{"formula": "C₈H₁₀S₄", "sg": "P2₁", "xc": "HSE06+D3", "computed minimum direct energy gap [eV]": 3.180}
{"formula": "As₂BaZn₂", "sg": "P3̄m1", "xc": "BEEF-vdW", "remark": "doubtful: the gap is so narrow that the bands may be crossed or inverted", "computed minimum direct energy gap [eV]": 0.135}
{"formula": "Zn5CdB2P2O14", "sg": "P1", "xc": "DFT-HSE06", "computed minimum direct energy gap [eV]": 5.055, "hole effective mass mh* harmonically averaged over directions [m0]": 1.980}
{"formula": "Al4N3P", "sg": "Cm", "xc": "SCAN", "computed minimum direct energy gap [eV]": 0.862}
{"formula": "Cu₂GeO₃", "sg": "Imm2", "xc": "DFT-HSE06", "remark": "doubtful: it relaxed to a cell whose proportions differ from the given one's by over 8%", "computed minimum direct energy gap [eV]": 1.351}
{"formula": "Cu2ZnGa2S5", "sg": "Cm", "xc": "N12", "computed minimum direct energy gap [eV]": 0.763}
{"formula": "Fe4TiSi3", "sg": "P4/mmm", "case": "+2% biaxial strain in the (001) plane", "xc": "DFT-HSE06", "computed minimum direct energy gap [eV]": 1.028}
{"formula": "HfO₃Pb", "sg": "R3̄", "xc": "DFT-r2SCAN", "computed minimum direct energy gap [eV]": 4.152, "measured": "HfO3Pb (perovskite, Pbam): band gap 3.4 eV (optical measurement)"}
{"formula": "CuInMn₂Te₄", "sg": "I4̄2m", "xc": "r2SCANh", "computed minimum direct energy gap [eV]": 1.881, "largest local magnetic moment (spin contribution) [Bohr magnetons]": 4.569}
{"formula": "Al₄As₄SZn", "sg": "R3m", "case": "biaxially strained by -3.6% in the (0001) plane", "xc": "M05", "computed minimum direct energy gap [eV]": 3.071}
{"formula": "Mo3Se2S2Te2", "sg": "Cm", "case": "at 3 GPa", "xc": "Hartree-Fock", "remark": "doubtful: the k-points may have missed a band edge, or a crossing of bands", "computed minimum direct energy gap [eV]": 5.397}
{"formula": "O₂Si", "sg": "I4̄2d", "case": "at 6 GPa", "xc": "DFT-HSE06", "computed minimum direct energy gap [eV]": 8.416, "measured": "O2Si (P42/mnm) at ambient pressure: optical gap 8.75 eV (single crystal, 290 K, optical absorption threshold)"}
{"formula": "MgCePd2P2", "sg": "P-3m1", "case": "on the lattice of MgCeNi2P2", "xc": "DFT-HSE06", "computed minimum direct energy gap [eV]": 0.662}
{"formula": "La₂N₂Se₂Ti", "sg": "I4/mmm", "case": "lattice fixed to that of La₂ZrN₂Se₂", "xc": "DFT-PBEsol", "computed minimum direct energy gap [eV]": 0.148}
{"formula": "Al3AuO6", "sg": "P-1", "case": "at 2 GPa", "xc": "SCAN0", "computed minimum direct energy gap [eV]": 4.714}
{"formula": "CN₂OSe₂", "sg": "P2₁2₁2₁", "case": "at 4 GPa", "xc": "HSE06+D3(BJ)", "computed minimum direct energy gap [eV]": 1.616}
{"formula": "C4H7I2NS2", "sg": "Cc", "case": "+1.6% uniaxial strain along [010]", "xc": "DSH+SOC", "computed minimum direct energy gap [eV]": 4.116}
{"formula": "AsBi₂S₂", "sg": "C2/m", "xc": "DFT (LDA)", "computed minimum direct energy gap [eV]": 0.230}
{"formula": "FITeZr", "sg": "R3m", "xc": "rVV10", "computed minimum direct energy gap [eV]": 0.699}
{"formula": "CdCsLaTe₃", "sg": "Cmcm", "case": "uniaxial strain ε = -0.75% along [100]", "xc": "DFT-HSE06", "computed minimum direct energy gap [eV]": 2.459, "strain energy [meV atom⁻¹]": 0.327, "axial stress under uniaxial loading (tensile positive) [GPa]": -0.296}
{"formula": "AsBa₄BrTe₂", "sg": "I4/mmm", "case": "lattice fixed to that of Ba₄SbTe₂Br", "xc": "PBEsol0", "computed minimum direct energy gap [eV]": 2.209}
{"formula": "antiperovskite HLi₃Se", "xc": "DFT-r2SCAN", "computed minimum direct energy gap [eV]": 4.902}
{"formula": "PX-phase O₃PbTi", "xc": "DFT-HSE06", "computed minimum direct energy gap [eV]": 3.480}
{"formula": "La2CCl2", "sg": "P-3m1", "case": "on the lattice of Gd2CCl2", "xc": "HISS", "computed minimum direct energy gap [eV]": 1.085, "hole effective mass mh* harmonically averaged over directions [m0]": 1.054}
{"formula": "Hg₂PbTe₄Zn", "sg": "P4̄m2", "xc": "MGGAC", "computed minimum direct energy gap [eV]": 1.494}
{"formula": "C7H5P", "sg": "Pc", "case": "+0.5% uniaxial strain along [010]", "xc": "rVV10", "computed minimum direct energy gap [eV]": 3.031}
{"formula": "CaI₆RbSb", "sg": "P312", "xc": "DFT (LDA)", "remark": "doubtful: it relaxed to a cell whose proportions differ from the given one's by over 8%", "computed minimum direct energy gap [eV]": 2.316}
{"formula": "As₇Ga₆In", "sg": "R3m", "xc": "EV93", "computed minimum direct energy gap [eV]": 0.565}
{"formula": "ZnHgSSe", "sg": "P3m1", "case": "-3% biaxial strain in the (10-10) plane", "xc": "vdW-DF-C09", "computed minimum direct energy gap [eV]": 0.466}
{"formula": "Nb₂O₅", "sg": "C2/m", "xc": "DFT-HSE06", "remark": "doubtful: a label or description may not fit the structure that was computed", "computed minimum direct energy gap [eV]": 4.284, "hole effective mass mh* harmonically averaged over directions [m0]": 1.180, "measured": "Nb2O5 (orthorhombic T-phase, Pbam): band gap 3.42 eV (powder, UV-vis spectroscopy)"}
{"formula": "CdSe₂TeZn₂", "sg": "P3m1", "xc": "DFT-HSE06", "computed minimum direct energy gap [eV]": 0.756, "hole effective mass mh* harmonically averaged over directions [m0]": 0.342}
{"formula": "In4Ga2Te3Se3", "sg": "P3m1", "case": "-2.4% biaxial strain in the (0001) plane", "xc": "mBEEF", "computed minimum direct energy gap [eV]": 1.028}